Computed values

With LDA (VWN), we obtain for copper dioxide (CuO2) [#63] (under 20 GPa) a theoretical band gap Eg of 0.0 eV.
Calculations on elemental antimony (Sb) [#221] (starting from the Pm-3m structure) with r2SCAN+D4 yield a mean atomic volume of 29 Å3/atom. When it is measured, the volume is 31.55 Å³/atom (diffraction).
Calculations on Cr5Ti3Li4O16 [#8] with PBE+U yield a mean atomic volume of 10 Å3/atom.
Calculations on InNi2Sb [#225] (under 8 GPa) with SCAN yield a near-Fermi-level density of states (DOS, window half-width ≈ 0.2 eV) of 0.416 states/eV per atom and a mean Fermi speed of 4.567 10⁵ m/s.
With rev-vdW-DF2, we obtain for ordered RuBr1.5I1.5 [#38] (+2.4% equibiaxial strain in (100)) a near-Fermi-level density of states (DOS, window half-width ≈ 0.2 eV) of 0.783 states/eV per atom.
Calculations on molybdenum monophosphide (MoP) [#194] (+3% equibiaxial strain in (0001)) with DFT (r2SCAN) yield a softest optical mode frequency at q = 0 (negative if unstable) of 164.7 cm^-1.
With DFT-PBEsol, we obtain for Pb2SbVO6 [#38] a net spin moment of 0.1 μB/atom.
With GLLB-SC, we obtain for Ge4SSe3 [P21] a direction-averaged hole mass mh (harmonic mean) of 0.485 mₑ.
With DFT-PBE, we obtain for Li9Ge4 [#194] a softest optical mode frequency at q = 0 (negative if unstable) of 34.83 cm^-1.
With DFT-PBE, we obtain for SnGeO3 [#15] a theoretical direct band gap of 1.715 eV.
Calculations on AlGaAsSb [#160] with DFT-PBEsol yield an E_f of -0.2 eV/atom.
Calculations on Nb3Sb [#223] (-3.6% equibiaxial strain in (001)) with DFT-PBE yield a softest optical mode frequency at q = 0 (negative if unstable) of 97.74 cm^-1.
With PET-MAD-S 1.6 (machine-learned potential), we obtain for Ag2SrSi2 [#139] (+2% equibiaxial strain in (001)) a mean atomic volume of 21 Å3/atom. In the lab, unstrained Ag2SrSi2 (I4/mmm) shows a volume of 20.11 Å³/atom (diffraction).
Calculations on Hf3Si3N8 [#174] with PET-MAD-S 1.6 (machine-learned potential) yield a mean atomic volume of 13 Å3/atom.
Calculations on gamma-Si3N4 [Fd-3m] with DFT-PBEsol yield a theoretical direct band gap of 3.314 eV. In the lab, it shows a band gap of 4.85 eV (powder, soft X-ray emission and absorption).
With PBE0, we obtain for silver chromium disulfide (AgCrS2) [#160] a largest on-site spin moment of 2.776 μB. When AgCrS2 (R3m) is measured, the ordered moment is 2.66 μB (for Cr, at 1.5 K, by neutron diffraction, on a powder).
With HSE06@PBE, we obtain for SnHfGe2O8 [#35] a theoretical band gap Eg of 3.6 eV.
Calculations on InSc2N3 [#164] (under 3 GPa) with DFT-PBE yield a softest optical mode frequency at q = 0 (negative if unstable) of 117.7 cm^-1, an average ε∞ of 9.467, a long-wavelength index of refraction (isotropic average) of 3.077 and a birefringence n∥ − n⊥ relative to the optic axis of -0.054.
Calculations on TaSiC2 [P63mc] (+4.5% uniaxial strain along [1-100]) with DFT-PBE yield a theoretical band gap Eg of 0.0 eV.
With MACE-MPA-0 (machine-learned potential), we obtain for Sc2O2Se [#139] a mean atomic volume of 15 Å3/atom.
With DFT-PBEsol, we obtain for Pb2FeTaO6 [Fm-3m] (no spin) a mean atomic volume of 12 Å3/atom.
Calculations on a nanosheet of SbInSe2Te with PET-OMat-S+D3(BJ) (machine-learned potential) yield a softest optical mode frequency at q = 0 (negative if unstable) of 30.48 cm^-1.
With DFT-PBEsol, we obtain for CoFeO2 [#10] (-2.25% equibiaxial strain in (100)) a net spin moment of 0.0 μB/atom.
With HSE06@PBE, we obtain for wurtzite ZnO [P63mc] (+4.5% shear strain between [11-20] and [0001]) a theoretical direct band gap of 2.624 eV. Experiment gives unstrained ZnO (hexagonal, P63mc) a band gap of 3.3 eV.
Calculations on Mg2ZrO4 [Imma] (+3% uniaxial strain along [010], other dimensions held) with MACE-MPA-0 (machine-learned potential) yield an energy relative to the unstrained structure of 8.985 meV/atom and a σ (uniaxial, tension positive) of 7.597 GPa.
Calculations on LaFeIn2 [Cmmm] with MACE-MPA-0 (machine-learned potential) yield an E_f of -0.2 eV/atom.
With PET-OMat-S (machine-learned potential), we obtain for delta-hafnium(III) nitride (-2.4% equibiaxial strain in (001)) a softest optical mode frequency at q = 0 (negative if unstable) of 450.0 cm^-1.
With PET-MAD-S 1.6 (machine-learned potential), we obtain for Ti3W4Ta [#65] (remark: without LO-TO splitting) a highest Γ-point phonon frequency of 212 cm^-1.
With DFT-PBE, we obtain for Fe4NiMgO8 [#160] (under 3 GPa) a net spin moment of 0.8 μB/atom. When Fe4NiMgO8 (alloy, Fd-3m) is measured, the saturation moment per atom is 0.2132 μB (nanostructure, 5 K, SQUID saturation magnetization).
With DFT (r2SCAN), we obtain for CdHgSSe [P3m1] (-3% biaxial strain in the (0001) plane) a softest optical mode frequency at q = 0 (negative if unstable) of 22.19 cm^-1.
With PW91, we obtain for MoHfCN [#174] (under 4 GPa) a near-Fermi-level density of states (DOS, window half-width ≈ 0.4 eV) of 0.315 states/eV per atom.
With DFT (r2SCAN), we obtain for AlLaCaO4 [#107] a theoretical direct band gap of 3.925 eV.